Task: estimate the WC result for AuCuGe2 (#164).
Answer: electronic DOS in a window of about ±0.2 eV centered on the Fermi energy 0.351 states/eV per atom and ⟨vF⟩ 10.07 10⁵ m/s

Task: estimate the DFT (LDA) result for Pt (#225).
Answer: atomic volume 15 Å3/atom
In experiments on Pt (Fm-3m), the volume is 15.08 Å³/atom (diffraction).

Q: What does rVV10 give for ordered Ni2Si0.5Ge0.5 (#187)?
A: The electronic DOS in a window of about ±0.2 eV centered on the Fermi energy is 0.576 states/eV per atom.

Task: estimate the DFT-PBE result for SnSi3C2Ge2 (#8).
Answer: formation energy per atom 0.3 eV atom⁻¹

Q: What does PW91 give for WMoSe2Te2 (#187)?
A: The conduction-band effective mass is 0.70 m_e.

Q: What does DFT-PBE give for LaCeH6 (#166) (-3.6% biaxial strain in the (11-20) plane)?
A: The electronic DOS in a window of about ±0.2 eV centered on the Fermi energy is 0.882 states/eV per atom, the spin polarization P close to the Fermi level is 96.18 % and the maximum atom-resolved spin moment is 0.892 Bohr magnetons.

Q: What does DFT-PBEsol give for Mg4H7F (#38)?
A: The longest H–X distance (X = first-shell neighbor) is 1.963 angstrom.

Task: estimate the DFT-PBEsol result for YAlO3 (#140).
Answer: formation energy per atom -3.4 eV atom⁻¹
As measured, YAlO3 (perovskite, Pnma) has a formation enthalpy of -1813.4 kJ/mol (298 K).

Q: What does SevenNet-0 (machine-learned potential) give for Co2B (#140) (+3% biaxial strain in the (001) plane)?
A: The strain energy is 15.03 meV per atom and the mean in-plane normal stress in the tension-positive convention is 8.509 GPa.

Task: estimate the PBE+D3(BJ) result for AgAuBr2 (#156) (at 1.5 GPa).
Answer: atomic volume 25 Å3/atom

Task: estimate the PET-OMat-S (machine-learned potential) result for ScAlNb2O8 (#21) (+3.6% biaxial strain in the (010) plane, other dimensions held).
Answer: strain energy 41.15 meV per atom and mean in-plane normal stress in the tension-positive convention 13.00 GPa

Q: What does LDA (VWN) give for hexagonal BN (+2% biaxial strain in the (0001) plane)?
A: The calculated band-gap energy is 3.2 eV.
As measured, unstrained BN (hexagonal, P63/mmc) has a band gap of 6.4 eV (approximate).

Task: estimate the DFT-PBE result for a 2D sheet of PbO (+2% uniaxial strain along a shortest lattice vector, other dimensions held).
Answer: ionization potential (IP) 4.5 eV

Task: estimate the PET-MAD-S 1.6 (machine-learned potential) result for Hf3Zr3CN5 (#10) (remark: without LO-TO splitting).
Answer: highest Γ-point phonon frequency 593 1/cm

Q: What does DFT (r2SCAN) give for Y2ScInN4 (#12)?
A: The conduction-band effective mass is 0.39 m_e.

Q: What does DFT-PBEsol give for Al3Ti2N3O4 (#119) (at 8 GPa)?
A: The cell length a is 3.714 angstrom, the lattice constant c is 17.85 angstrom, the crystal density is 3.812 g/cc, the mean nearest-neighbour distance is 1.892 angstrom and the mean first-shell distance at the Al site is 2.539 angstrom.